DFT results

According to B3LYP, Sr4AsSe2I in P2/m has an elastic Debye temperature of 231.6 K.
According to LDA, Al2BPAs2 in P3m1 (-1% biaxial strain in the (0001) plane) has an energy relative to the unstrained cell of 2.095 meV/atom and a mean in-plane stress, positive in tension of -1.806 GPa.
At the rVV10 level, Pt2 Se4 Te2 Ti1 in P$\bar{3}$m1 (uniaxially strained by -2% along [11$\bar{2}$0]) shows a lowest optical phonon at the zone centre (negative if imaginary) of 24.83 cm⁻¹.
According to LDA, Hf2 Ru1 in P$\bar{3}$m1 has a density of states within about 0.2 eV of the Fermi level of 1.185 states/eV per atom.
At the HSE06 level, Ca2 Ir1 N2 Rh1 in Pmmm (remark: without LO-TO splitting) shows a highest zone-center phonon of 912 cm⁻¹.
According to optB88-vdW, Si4GeC3 in P-43m (+1.6% biaxial strain in the (001) plane) has a volume of 13 Å³ per atom.
In the lab, AlN (F-43m) shows a highest zone-centre phonon of 646 cm⁻¹ (film, infrared spectroscopic ellipsometry). At the r²SCAN level, wurtzite AlN in P63mc (+1.12% shear strain between [0001] and [11-20]) (remark: without LO-TO splitting) shows a highest zone-center phonon of 740 cm⁻¹.
According to HISS+SOC, ZnInAlTe4 in I-4 has a theoretical smallest direct gap of 1.970 eV, a hole mass (harmonic mean over directions) of 0.265 m_e, a shear modulus (Hill average) of 19.70 GPa, a Young's modulus (Hill average) of 49.07 GPa, an elastic constant C11 of 48.59 GPa and an elastic constant C12 of 20.55 GPa.
At the HSE06 level, Au1 Hf2 Nb1 in P4/mmm (remark: without LO-TO splitting) shows a highest zone-center phonon of 201 cm⁻¹.
At the PBEsol level, Co3 Ti4 W1 in P4/mmm shows an elastic constant C33 of 314.6 GPa, an elastic constant C44 of 58.62 GPa, a Poisson's ratio (Hill average) of 0.361, a longitudinal speed of sound in a polycrystal of 5.669 km/s, a transverse speed of sound in a polycrystal of 2.646 km/s and an elastic Debye temperature of 373.5 K.
At the rev-vdW-DF2 level, Ir1 Ru4 Ti3 in R$\bar{3}$m (remark: doubtful: it includes the strain energy of another functional's geometry) shows a formation energy of -0.5 eV per atom.
At the HSE06 level, Ga1 In1 N6 Sc4 in P3m1 shows a theoretical band gap of 1.5 eV.
At the PBEsol level, Si2 Ti2 W1 in P4/mbm shows a density of states within about 0.2 eV of the Fermi level of 0.403 states/eV per atom, a shear modulus (Hill average) of 126.2 GPa, a Young's modulus (Hill average) of 310.8 GPa, an elastic constant C11 of 387.3 GPa, an elastic constant C12 of 141.3 GPa and an elastic constant C13 of 117.9 GPa.
At the LDA level, Al1 N3 Sc2 in Immm (under 2 GPa pressure) shows a theoretical smallest direct gap of 1.466 eV.
At the PBEsol level, Au2 Mg1 Se4 Si1 in I$\bar{4}$2m shows a formation energy of -0.3 eV per atom.
According to r²SCAN, Ni2Ge in P63/mmc (-2% biaxial strain in the (0001) plane) (remark: without LO-TO splitting) has a highest zone-center phonon of 330 cm⁻¹.
According to HSE06+D3(BJ), F5 V1 in Cc (under 0.5 GPa pressure) (remark: without LO-TO splitting) has a highest zone-center phonon of 874 cm⁻¹.
In the lab, unstrained VO2 (P21/c) shows a band gap of 0.6 eV (298 K). At the HISS level, paramontroseite VO$_{2}$ ((001) plane strained biaxially by +2%) (remark: doubtful) shows a theoretical band gap of 2.3 eV.
According to HSE06, Co1 Hg2 Ni1 in P4/mmm has a theoretical band gap of 0.0 eV.
According to N12, C5 Cr1 Si3 Ti1 in P3m1 has a volume of 11 Å³ per atom.
At the PBEsol level, Fe1 Ti4 in I4/m (under 6 GPa pressure) shows a lowest optical phonon at the zone centre (negative if imaginary) of 107.1 cm⁻¹.
According to r²SCAN, Ag4 As2 Ca1 in R$\bar{3}$m (constrained to the Ag$_{4}$CaSb$_{2}$ lattice) has a mean distance to the nearest neighbour of 2.804 Å and a mean distance from the As site to its 10 nearest neighbours of 3.056 Å.
At the HSE06 level, I4 K2 Te1 in I4/mmm shows a theoretical smallest direct gap of 2.345 eV and a hole mass (harmonic mean over directions) of 3.107 m_e.
At the LDA level, Ca1 Cl2 Sr1 in R$\bar{3}$m shows a theoretical band gap of 0.0 eV.
According to PBEsol, Al1 Ga4 P4 Sb1 in Imm2 has a hole mass (harmonic mean over directions) of 0.304 m_e, a shear modulus (Hill average) of 45.89 GPa, a Young's modulus (Hill average) of 114.6 GPa, a Poisson's ratio (Hill average) of 0.249 and a Vickers hardness (empirical estimate) of 6.929 GPa.
At the WC level, Ga3 La4 Si5 in Cm (constrained to the Sc$_{4}$Ga$_{3}$Si$_{5}$ lattice) shows a density of states within about 0.4 eV of the Fermi level of 0.555 states/eV per atom.
At the MS-B86bl level, Al2 As1 In3 N4 in R3m ((10$\bar{1}$0) plane strained biaxially by -2%) shows a density of states within about 0.2 eV of the Fermi level of 0.050 states/eV per atom.
At the N12 level, CaYPt4In2 in P-6m2 shows a density of states within about 0.2 eV of the Fermi level of 0.446 states/eV per atom.
Experimentally, unstrained In1 Te1 (I4/mcm) has a band gap of 0.22 eV (polycrystal, optical absorption). At the r2SCAN+D3(BJ) level, In1 Te1 in R$\bar{3}$m ((0001) plane strained biaxially by -2.4%) shows a theoretical smallest direct gap of 1.185 eV.
At the MACE-MPA-0 (machine-learned potential) level, tetragonal perovskite SrRuO$_{3}$ in I4/mcm (uniaxially strained by +2% along [001]) shows an energy relative to the unstrained cell of 1.889 meV/atom and a uniaxial stress, positive in tension of 2.341 GPa.
According to HSE06, CuAu-ordered AlGaN$_{2}$ in P$\bar{4}$m2 (SL with (m, n) = (1, 1)) has a theoretical band gap of 4.2 eV.
At the TPSSh level, Cd6 Se1 Te5 in Cm ((010) plane strained biaxially by +1.5%) shows a theoretical band gap of 1.1 eV.